We ran r2SCAN meta-GGA on Ca1 Ga4 Ni1 Pd2 [No. 166] and found that its bulk modulus K is 87 GPa.

When the (100) surface of NbNiAs [Pnma] (9.4 Å film) is calculated with HSE06 hybrid DFT (remark: doubtful: it includes the strain energy of another functional's geometry), the surface energy is 2.48 J/m².

We ran OFR2 on Mg4Au3Bi [R-3m] and found that its density of states N(E) averaged over approximately E_F ± 0.4 eV is 0.293 states/eV per atom.

We ran r2SCAN+rVV10 on the (11-20) surface of HfTi2SiC4 [P3m1] (5.0 Å film) and found that its IP is 4.01 eV.

We ran DFT-LDA on the point defect Y_{In}× in Al2 In1 N4 Y1 [No. 156] (32-atom supercell, +3% in-plane biaxial strain, (0001)-oriented in the ordered crystal's frame, pure-element reservoirs) (remark: doubtful: it includes the strain energy of another functional's geometry) and found that its E_form is -3.18 eV.

When the point defect V_{Ag}× in Ag1 Ni4 Zr1 [No. 216] (pure-element reservoirs, 24-atom supercell) is calculated with r2SCAN meta-GGA, the E_form is 1.67 eV.

When the point defect Co_{Te} (site 2 of 5) in Ga7 Te10 [No. 155] (site fraction 1/20) is calculated with r2SCAN meta-GGA, the lattice constant a is 14.70 Å, the c lattice constant is 17.89 Å, the avg. dopant–NN distance (2 neighbors) is 2.311 Å and the relative variation of the volume per atom is 0.658 %.

When the point defect Fe_{Ni} (next to 6 Al, 2 Cu and 6 Ni) in Al5 Cu1 Ni6 [No. 71] (x_Fe = 8.33%) is calculated with r2SCAN meta-GGA, the density of states N(E) averaged over approximately E_F ± 0.4 eV is 0.509 states/eV per atom, the spin polarization P close to the Fermi level is -7.50 %, the cell spin magnetic moment is 2.357 μ_B and the maximum atom-resolved spin moment is 1.859 μ_B.

When the (010) surface of HfSn2GeO8 [Cmmm] (10.0 Å film) is calculated with HSE06 hybrid DFT, the computed direct gap E_g,dir is 3.097 eV.

When Y4Ni4Ga [C2/m] is calculated with optB88-vdW, the density of states N(E) averaged over approximately E_F ± 0.4 eV is 0.854 states/eV per atom.

When CuO2Br [R-3m] is calculated with MACE-MPA-0 (machine-learned potential), the formation energy is -0.33 eV/atom.

We ran DFT (PBEsol) on Co1 Rh1 [No. 12] and found that its frequency of the lowest Γ-point optical mode (negative values denote imaginary frequencies) is 118.7 cm^-1.

We ran r2SCAN meta-GGA on the (010) surface of ZnP2 [Pna21] (10.2 Å film) and found that its surface energy is 1.26 J/m².

When Pt substituting for W in WGe2 [I4/mmm] (1 in 9) is calculated with r2SCAN meta-GGA, the density of states N(E) averaged over approximately E_F ± 0.4 eV is 0.245 states/eV per atom.

We ran HSE06+D3 on ordered GaTe₀.₅Se₀.₅ [No. 186] and found that its computed E_g is 1.31 eV. In experiments on GaTe0.5Se0.5 (alloy, monoclinic, C2/m), the band gap is 1.8 eV (nanostructure, photoluminescence).

When Pd1 Ta5(110) surface [No. 123] (9.3 Å thin film) is calculated with DFT-LDA, the density of states N(E) averaged over approximately E_F ± 0.2 eV is 1.055 states/eV per atom.

We ran HSE06 hybrid DFT on Hf1 N2 Zn1 [No. 122] and found that its average volume per atom is 13.6 A^3/atom.

We ran DFT-LDA on Al2PAs [R-3m] and found that its density of states N(E) averaged over approximately E_F ± 0.4 eV is 0.327 states/eV per atom.

When the point defect Cd_{Si} in ilmenite-type ZnSiO₃ [No. 148] (site fraction 1/14) is calculated with r2SCAN+D3(BJ), the computed largest energy gap near the Fermi level is 3.661 eV and the computed gap between the highest occupied and lowest unoccupied levels is 0.602 eV.

When Rh1 Ta1 [No. 51] is calculated with r2SCAN meta-GGA, the lattice constant a is 13.69 Å, the unit-cell parameter b is 2.854 Å and the c lattice constant is 4.804 Å.

When Br1 Fe5 O8 [No. 6] (two dopants in close proximity) is calculated with DFT (PBEsol), the density of states N(E) averaged over approximately E_F ± 0.4 eV is 0.707 states/eV per atom, the spin polarization P close to the Fermi level is -72.66 %, the cell spin magnetic moment is 29.98 μ_B and the maximum atom-resolved spin moment is 3.581 μ_B.

When the point defect Caᵢ× in Ca1 H2 O2 [No. 164] (pure-element reservoirs, 45-atom supercell) is calculated with DFT-LDA, the E_form is 1.63 eV.

When the point defect V_{Te}× (next to 3 Pb and 3 Sn) in Mg1 Pb3 Sn2 Te6 [No. 2] (pure-element reservoirs, 36-atom supercell) is calculated with DFT (PBEsol), the E_form is 2.09 eV.

We ran DFT (PBEsol) on the point defect V_{Ba}× (site 1 of 2) in Ba3 Li1 O9 Ru2 [No. 164] (pure-element reservoirs, 30-atom supercell) and found that its E_form is 7.29 eV.